C2Cl2FNS [No. 19], biaxially strained by +1.2% in the (001) plane | r²SCAN+D3(BJ) | cell volume per atom 20 A^3/atom; vs measured: unstrained C2Cl2FNS (P212121): volume 20.56 Å³/atom (193 K, diffraction)
Ru7PtNi2 [P3m1] | DFT (r2SCAN) | a-axis length 2.691 Å | c-axis length 21.04 Å | density ρ 12.83 g/cm^3 | mean NN distance 2.578 Å
PtAgCuAl [No. 47], biaxially strained by -0.8% in the (001) plane | EAM (force field) (remark: doubtful: it relaxed to a cell whose proportions differ from the given one's by over 8%) | strain energy 0.891 meV/atom | average in-plane stress (tensile positive) -1.234 GPa
In4NP2Sb [P3m1], P3m1 order with 40% unlike pairs | MS-PBEl | calculated bandgap energy 0.0 eV
Ta4SnC2Se [No. 187], +3% strain applied along the [1-100] axis | DFT (PBEsol) | calculated bandgap energy 0.0 eV
Sc5Co4Sn [No. 123] | HSE03 (remark: doubtful: it relaxed to a cell whose proportions differ from the given one's by over 8%) | cell volume per atom 18 A^3/atom
LiTiIrSn [No. 216] | PET-OMat-S (machine-learned potential) | frequency of the lowest Γ-point optical mode (negative values denote imaginary frequencies) 160.8 cm^-1
Hf3Fe [Cmcm], +2% biaxial strain in the (001) plane | PBEsol+DMFT | calculated bandgap energy 0.0 eV
TiV6Mn2 [C2/m] | PET-OMat-S (machine-learned potential) | Voigt–Reuss–Hill shear modulus 54.18 GPa | aggregate Young's modulus Y (VRH) 148.3 GPa | ν_H 0.369 | longitudinal wave velocity of the polycrystalline aggregate 6.304 km s⁻¹ | transverse sound velocity v_t of the polycrystalline aggregate 2.875 km s⁻¹ | Debye temperature from elastic constants 409.9 K
LiScNiSi [F-43m] | B3LYP | Voigt–Reuss–Hill shear modulus 70.42 GPa | aggregate Young's modulus Y (VRH) 173.8 GPa | C11 179.7 GPa | C12 73.72 GPa | C44 85.16 GPa | ν_H 0.234
In2B2As3Sb [Fmm2], at 1 GPa | TPSS | mean density of states in a window of roughly ±0.2 eV centred on E_F 0.071 states/eV per atom
MgZnSi [No. 194] | hybrid DFT (HSE06) (remark: without LO-TO splitting) | maximum zone-center phonon frequency (no LO-TO splitting) 348 cm^-1
Cr2FeCo9N3 [No. 164] | SevenNet-l3i5 (machine-learned potential) | Voigt–Reuss–Hill shear modulus 57.71 GPa | aggregate Young's modulus Y (VRH) 155.6 GPa | C11 238.9 GPa | C12 135.1 GPa | C13 129.5 GPa | C33 266.9 GPa
AuBiS [No. 1] | hybrid DFT (HSE06) | CBM effective mass 0.33 m₀
eriochalcite (H4CuO2Cl2) | rev-vdW-DF2 | directionally averaged hole effective mass (harmonic mean) 1.430 m₀ | largest local spin magnetic moment μ_spin 0.584 Bohr magnetons
In3AuAl3Ge2 [No. 189], biaxially strained by +1.2% in the (10-10) plane | hybrid DFT (HSE06) | mean density of states in a window of roughly ±0.2 eV centred on E_F 0.330 states/eV per atom | average in-plane stress (tensile positive) 1.378 GPa
Y2PbSi [No. 38], cell parameters taken from Y2SiGe | HSE12 | mean density of states in a window of roughly ±0.2 eV centred on E_F 0.308 states/eV per atom | Fermi velocity averaged over the Fermi surface 7.284 10⁵ m/s
AgBiTe2 [R-3m], started as R-3m | vdW-DF-cx | cell volume per atom 29 A^3/atom; vs measured: AgBiTe2 (P-3m1): volume 29.89 Å³/atom (diffraction)
Nb11Ru [No. 71], -3% strain applied along the [010] axis | MACE-MPA-0 (machine-learned potential) | cell volume per atom 18 A^3/atom
CrB-type MnB, biaxially strained by +0.8% in the (010) plane | DFT (PBEsol) | mean density of states in a window of roughly ±0.2 eV centred on E_F 0.601 states/eV per atom | Fermi velocity averaged over the Fermi surface 2.667 10⁵ m/s | spin polarization near E_F 15.37 % | largest local spin magnetic moment μ_spin 1.625 Bohr magnetons | strain energy 1.679 meV/atom | average in-plane stress (tensile positive) 4.305 GPa
ordered W0.25Mo0.75S0.5Se1.5 [No. 156] | r²SCAN+rVV10 | a-axis length 3.274 Å | c-axis length 25.90 Å | density ρ 6.971 g/cm^3 | mean NN distance 2.491 Å
FePt3Pd3 [No. 8] | PET-OMat-S (machine-learned potential) | K_0 167 GPa
namansilite (NaMnSi2O6), ferromagnetic order | DFT (r2SCAN) | a-axis length 9.520 Å | b-axis length 8.610 Å | c-axis length 5.368 Å | density ρ 3.599 g/cm^3 | mean NN distance 1.717 Å | conventional unit cell angle β 105.2 °; vs measured: NaMnSi2O6 (C2/c): a = 9.513, b = 8.621, c = 5.354 Å (295 K, on the paper's own axes); NaMnSi2O6 (clinopyroxene, C2/c): density 3.51 g/cm³
SnSbSe2 [No. 11] | DFT (r2SCAN) | d_min(Sn–first shell) 2.737 Å | longest Sn–neighbour distance in the first coordination sphere 3.312 Å
SrYLuF8 [No. 12] | hybrid DFT (HSE06) | density ρ 5.764 g/cm^3 | mean NN distance 2.273 Å | a-axis length 9.761 Å | b-axis length 10.23 Å | c-axis length 6.887 Å | conventional unit cell angle β 122.5 °
HgN6 [No. 14] | SCAN+rVV10 | calculated direct band gap 2.663 eV
AuSb3O6 [No. 10], cell parameters taken from AuBi3O6 | r²SCAN0 | calculated bandgap energy 2.2 eV
SnClI [No. 62], -0.5% strain applied along the [010] axis | rev-vdW-DF2 | strain energy 0.065 meV/atom | uniaxial stress (+ tensile, − compressive) -0.124 GPa
TaAg4 [No. 12] | DFT (PBEsol) | K_0 150 GPa
Cd3BeS4 [No. 166] | hybrid DFT (HSE06) | calculated bandgap energy 1.2 eV
Mo2TiSe6 [No. 12] | DFT-LDA | mean density of states in a window of roughly ±0.2 eV centred on E_F 0.294 states/eV per atom
Ca5Ga2P4 [No. 64], pressure: 6 GPa | DFT (r2SCAN) | longest P–neighbour distance in the first coordination sphere 2.764 Å | volumetric change -12.24 %